Calculated properties

Compound; Space group; Theory; Remark; Result; observed
trigonal Cs3O6RbTe2; P321, no. 150; r²SCAN+rVV10; -; "theoretical density 4.67 g/cm3; energy above the lowest-energy combination of other phases -3 meV/atom; crystal binding energy relative to isolated atoms 3.78 eV/atom"; -
Na3Li3Sc2F12; Ia-3d; r²SCAN; -; "clamped-ion dielectric permittivity ε(∞) 2.00; minimum optical vibrational frequency 65 cm⁻¹; highest Γ-point phonon frequency including LO–TO splitting 633 cm⁻¹; frequency of Na vibrating in phase with its periodic images 173 cm⁻¹"; -
cubic gallium trifluoride (GaF3); Fd-3m, no. 227; r²SCAN; -; mean atomic volume 15.9 Å³ per atom; GaF3 (R-3c): volume 11.77 Å³/atom (293 K, diffraction)
trigonal BaPb3Sn2; P-3m1, no. 164; r²SCAN, from the optical spectrum; -; intraband plasma energy ħω_p 5.51 eV; -
KZn2ReN4; I-42m; HSE; -; calculated direct gap E_g^dir 1.74 eV; -
orthorhombic B3NbRu; Cmcm, no. 63; r²SCAN; -; "width of the photon-energy interval showing hyperbolic behaviour 0.00 eV; C*_ab 2; CIELAB L* 79; CIE a* 0.00; CIELAB b* 2; smallest eigenvalue of the plasma frequency tensor 3.45 eV"; -
monoclinic HK2NbO4; Pc, no. 7; r²SCAN; without LO-TO splitting; top zone-centre optical mode 3831 cm⁻¹; -
tetragonal F7Li7Mn2O2; I4/mmm, no. 139; r²SCAN+U; -; magnetic moment per atom 0.00 μB per atom; -
orthorhombic AlBBeTi2; Immm, no. 71; r²SCAN; -; E_f -0.57 eV/atom; -
monoclinic AgAuLu2O4; P2/m, no. 10; HSE; -; calculated energy gap 3.52 eV; -
rhombohedral Ba8Pd3; R-3, no. 148; r²SCAN, for the best-conducting or the mean polarisation; -; first plasmon energy E_p (best-conducting or mean polarisation) 7.53 eV; -
orthorhombic CsLuMgS3; Cmcm, no. 63; a learned potential, on a structure that the potential relaxed and DFT didn't; -; "MLIP-relaxed volume (no DFT relaxation) 26.85 Å³ per atom; MLFF formation energy E_form of the MLFF-optimised structure without DFT re-optimisation -1.968 eV/atom; ΔE_MLIP vs. competing phases (MLIP-relaxed, not DFT-relaxed) 36 meV/atom"; -
monoclinic FNSr; C2/m, no. 12; r²SCAN+rVV10; -; mean atomic volume 15.5 Å³ per atom; -
monoclinic BiF6OTa; P2_1, no. 4; r²SCAN; -; mean atomic volume 16.0 Å³ per atom; -
cubic AuNbZn; F-43m, no. 216; HSE; -; mean atomic volume 18.8 Å³ per atom; -
orthorhombic KSbSr; Pnma, no. 62; r²SCAN+rVV10; -; "theoretical density 3.51 g/cm3; crystal binding energy relative to isolated atoms 2.87 eV/atom"; -
orthorhombic BaH7NaOs; C222_1, no. 20; r²SCAN; -; mean atomic volume 12.7 Å³ per atom; -
tetragonal AgCl5K4; I4, no. 79; r²SCAN+rVV10; without LO-TO splitting; top zone-centre optical mode 198 cm⁻¹; -
hexagonal HKNa2Se2; P6_3mc, no. 186; r²SCAN; -; E_f -1.00 eV/atom; -
tetragonal BaCu2S2; I4/mmm, no. 139; r²SCAN+rVV10; -; magnetic moment per atom 0.00 μB per atom; -
tetragonal Hf3Te2; I4/mmm, no. 139; r²SCAN+rVV10; -; E_f -0.71 eV/atom; -
tetragonal N3Ru2Y6; P4/mmm, no. 123; r²SCAN+rVV10; -; E_f -1.23 eV/atom; -
hexagonal AuBaGe; P-6m2, no. 187; GGA-PBEsol; -; resistivity of a square wire of width 8 nm at room temperature 70.4 micro-ohm cm; -
orthorhombic Ge2LiN3; Cmc2_1, no. 36; an independent-particle absorption spectrum (r²SCAN+rVV10, shifted to HSE06's gap); -; "birefringence value (Δn) at λ = 589 nm 0.008; refractive index at 589 nm 2.21; calculated blueshift of the optical absorption onset from the electronic band gap 0.46 eV"; -
orthorhombic copper germanium selenide; -; r²SCAN; -; E_f -0.29 eV/atom; formation enthalpy -173.9 kJ/mol (298 K, EMF)
orthorhombic AuNaRa; Cmcm, no. 63; r²SCAN; -; mean atomic volume 37.9 Å³ per atom; -
monoclinic Ba2Cu2HgO4; C2/m, no. 12; r²SCAN with independent particles and HSE06's gap, where absorption reaches 1 per μm; by direct transitions alone, 0.11 eV above the indirect gap; photon energy at which the absorption coefficient reaches 1 μm⁻¹ 3.05 eV; -
trigonal Br6Na3Sc; P-31c, no. 163; r²SCAN, of the electrons alone, at long wavelengths; -; "refractive index n 1.725; optical birefringence 0.022"; -
tetragonal NaTe2Tl; I4/mcm, no. 140; r²SCAN+rVV10; -; magnetic moment per atom 0.00 μB per atom; -
In2TeSe2; R3m; r²SCAN+rVV10; -; mean atomic volume 29.7 Å³ per atom; -
rhombohedral InPt3Se2Tl; R-3m, no. 166; GGA-PBE; -; E_f -0.29 eV/atom; -
trigonal Br7In3S; P3m1, no. 156; HSE; -; calculated energy gap 3.29 eV; -